Computed values

Formula & Symmetry & Case & Theory & Remark & Result & experiment \\
\hline
Pt6Li3Pd & Pm & - & PET-OMat-S (machine-learned potential) & - & G$_H$ 64.25 GPa; E$_{VRH}$ 168.5 GPa; ω$_{max}$(Γ) of the simulation cell 449.0 cm^-1; ΔE$_{mix}$ vs. R$\bar{3}$m Pt$_3$Pd$_2$ and R$\bar{3}$m Pt$_3$Li$_2$ -19.75 meV atom⁻¹ & - \\
Mg2Pt3O8 & R-3m & (0001) surface, 14.5 Å film & SevenNet-l3i5 (machine-learned potential) & - & E$_{surf}$ 0.55 J/m2 & - \\
InGaAlP$_3$(11$\bar{2}$0) surface & P3m1, trigonal & 8.0 Å thick film & DFT-LDA & doubtful: it includes the strain energy of another functional's geometry & E$_{surf}$ 0.89 J/m2 & - \\
Sb2Te3 & - & Bi substituting for Te (3-fold site) in a sheet, 1 in 21 & r2SCAN+D3(BJ) & doubtful & WF 5.03 eV & - \\
SnSi$_3$(100) surface & C2/m, monoclinic & 13.2 Å layer with hydrogen surface passivation & AM05 & - & conduction band minimum below the vacuum level 3.66 eV & - \\
HfPN$_3$ & Amm2, orthorhombic & point defect $\mathrm{Si_{P}}$, 1-in-6 replacement & r²SCAN & doubtful: the moment doesn't fit the electron count, so bands are partly filled on this k-mesh & total magnetic moment per cell 0.617 Bohr magnetons; maximum spin magnetic moment on a single atom 0.037 Bohr magnetons & - \\
In$_2$AlP$_2$Sb(100) surface & Imm2, orthorhombic & 10.5 Å thick film & PBE0@PBE & - & calculated direct band gap 2.294 eV & - \\
MnFe$_6$(001) surface & C2/m, monoclinic & 21.6 Å thick film & GGA-PBEsol & doubtful & calculated band gap 0.00 eV & - \\
ZrTiMoN3 & Pm & - & r²SCAN & - & E$_f$ -1.43 eV atom⁻¹ & - \\
HfCoNiSi$_2$ & I$\bar{4}$m2, tetragonal & neutral point defect $\mathrm{V_{Ni}}$, pure-element reservoirs, 25-atom supercell & SevenNet-l3i5 (machine-learned potential) & - & energy of formation 1.38 eV & - \\
CoAl$_6$ & Immm, orthorhombic & - & MEAM (force field) & - & bulk modulus B 99 GPa & - \\
MoSiC$_2$ & P3m1, trigonal & point defect $\mathrm{P_{C}}$ (site 6 of 6), P doping level: 16.7% & rSCAN & - & mean density of states in a window of roughly ±0.4 eV centred on E$_F$ 0.477 states/eV per atom & - \\
zinc-blende AlP & F-43m & (110) surface, 7.7 Å film & GGA-PBE & - & conduction band minimum below the vacuum level 4.37 eV & - \\
Rb2Tl2BrCl5 & I4mm & - & GGA-PBEsol & - & hole effective mass (harmonic mean over directions) 0.556 m₀ & - \\
Zr$_2$AlAsTe$_2$ & P$\bar{4}$m2, tetragonal & point defect $\mathrm{Ge_{As}}$, Ge doping level: 25% & rev-vdW-DF2 & - & mean density of states in a window of roughly ±0.4 eV centred on E$_F$ 0.278 states/eV per atom & - \\
strontium disilicide (SrSi$_2$) & R$\bar{3}$m, rhombohedral & - & GGA-PBEsol & - & mean density of states in a window of roughly ±0.4 eV centred on E$_F$ 0.226 states/eV per atom & - \\
cubic BaSnO3 & Pm-3m & - & DFT-LDA & - & extraordinary minus ordinary refractive index 0.000 & - \\
WMoS3Te & P3m1 & Se substituting for S (site 5 of 6), 1 in 18 & PET-MAD-S 1.6+D3(BJ) (machine-learned potential) & - & ΔE$_{sub}$ 0.41 eV & - \\
Ge$_2$SSe & P2$_1$/m, monoclinic & 2D form, 1L & DFT-LDA & - & ionisation energy 4.95 eV & Ge2SSe (alloy, Pnma): ionisation energy = 5.6 eV (XPS) \\
ScInN$_2$ & P2/m, monoclinic & neutral point defect $\mathrm{V_{N}}$ (site 4 of 4), 24-atom host supercell & GGA-PBEsol & - & mean radial displacement of the defect's first coordination shell (positive outward) -0.014 Å; largest host-atom relaxation distance 0.136 Å & - \\
CdCl₆Hf & R3, No. 146 & two-dimensional (2D) nanosheet, 1-layer slab & GGA-PBE & doubtful: it includes the strain energy of another functional's geometry & E$_f$ -1.65 eV atom⁻¹ & - \\
VNbO4 & I41md & neutral V-on-Nb antisite, 36-atom cell & r²SCAN & - & mean radial displacement of the defect's first coordination shell (positive outward) -0.015 Å; largest host-atom relaxation distance 0.149 Å & - \\
SnGe & P$\bar{3}$m1, trigonal & point defect $\mathrm{Sb_{Ge}}$, 1-in-18 replacement & r²SCAN & - & ΔE$_{sub}$ 0.14 eV & - \\
InGaAsSb & Cm & - & GGA-PBEsol & - & cell volume per atom 28.4 A^3/atom & - \\